First-principles data

Sr2ZrPbO6 [P4/mmm, No. 123] was studied in LDA, where its volume equals 14.2 Å³/atom.
Within PBE, Sb2FeGaO6 [R3, No. 146] is found to have a volume of 13.4 Å³/atom.
Within CHGNet 0.3.0+D3(BJ) (machine-learned potential), ScHO2 [Cmc21] is found to have a volume of 10.5 Å³/atom.
Rh5PtB6 [R32, No. 155] was studied in PBEsol, where its volume equals 10.1 Å³/atom.
Within PBEsol, chalcopyrite lithium indium ditelluride is found to have a volume of 32.7 Å³/atom.
Hf2ZrTiO8 [P2/m, No. 10] was studied in r2SCAN, where its volume equals 12.0 Å³/atom.
Within PET-OMAD-S (machine-learned potential), zinc tin trioxide [R32, No. 155] (-2.4% biaxial strain in the (0001) plane) is found to have a volume of 11.1 Å³/atom.
cubic caesium lead fluoride [Pm-3m, No. 221] was studied in PBE, where its volume equals 23.6 Å³/atom. Experimentally, it has a volume of 22.12 Å³/atom (diffraction).